Simulation summary

According to MS0, a neutral B self-interstitial (Bᵢ) in monoclinic Sr₂H₃B₅O₁₁ [No. 5] (42-atom cell, from the pure elements) (remark: doubtful: it includes the strain energy of another functional's geometry) has an energy of formation of 1.83 eV.
According to HISS, a neutral Ta-on-Mo antisite (Ta(Mo)) (next to 6 Se) in trigonal Ta₂Mo₂Se₅Te₃ [No. 156] (36-atom cell) (remark: doubtful) has a net μ_spin per cell of 6.055 μB.
According to r2SCAN, the (001) facet of tetragonal Zr₈Cu [No. 139] (8.4 Å film) has an electron work function of 3.56 eV.
According to PET-OMAD-S+D3(BJ) (machine-learned potential), YWN3 [Pmc21] (remark: doubtful: it relaxed to a cell whose proportions differ from the given one's by over 8%) has a mean atomic volume of 12.1 Å³ per atom.
At the mBEEF level, a Lu substitutional on Pt (Lu(Pt)) in fct CoPt (1 in 16) (remark: doubtful: it includes the strain energy of another functional's geometry) shows a ΔE_sub of -1.07 eV.
When undoped Ba2CdTeO6 (I4/m) is measured, the band gap is 3.3 eV (powder, diffuse reflectance). According to AM05, a neutral Cd-on-Ba antisite (Cd(Ba)) in rhombohedral Ba₂CdTeO₆ [No. 148] (30-atom cell) has a computed width of the largest electronic gap close to EF of 1.154 eV and a computed HOMO-LUMO gap of 1.154 eV.
At the PBEsol+D3(BJ) level, orthorhombic CaO₃ [No. 41] shows a direction-averaged hole mass mh (harmonic mean) of 1.982 m_e.
At the r2SCAN level, the (100) facet of tetragonal Co₃Cu₄ [No. 107] (5.0 Å film) shows a magnetization M of 0.84 μB per atom.
At the r2SCAN level, the (010) facet of monoclinic Ni₂Zr₃Ge₄ [No. 12] (4.0 Å film) shows an electron work function of 4.26 eV.
According to PBEsol, an Y substitutional on Ca (Y(Ca)) in β-CaB₂H₈ [No. 84] (1 in 4) has a net μ_spin per cell of 1 μB and a largest on-site spin moment of 0.230 μB.
According to r2SCAN, a Ta substitutional on Cr (Ta(Cr)) in L12 CrPt₃ [No. 221] (1 in 8) (remark: doubtful) has a net μ_spin per cell of 21.54 μB.
According to HSE06, monoclinic Cu₄Zn₂Ge₂SeS₃Te₄ [No. 8] has a computed E_gap of 0.43 eV.
At the PBEsol+DMFT level, tetragonal Ti₂MoN₃ [No. 123] shows a largest paramagnetic-state d-shell local moment at long times of 0.091 μB, a max. instantaneous d moment of 1.718 μB and an effective mass enhancement of 1.127.
According to HSE06, Ta substituting for Ti in MgTiPd [P4/nmm] (1 in 8) has a ΔE_sub of 0.20 eV.
At the mBEEF level, the (101) facet of tetragonal Zr₈Au [No. 139] (11.6 Å film) shows an electronic DOS in a window of about ±0.2 eV centered on the Fermi energy of 1.277 states/eV per atom.
According to HLE17, a neutral Co self-interstitial (Coᵢ) in tetragonal CoAl₅ [No. 140] (24-atom cell) has an electronic DOS in a window of about ±0.4 eV centered on the Fermi energy of 0.346 states/eV per atom.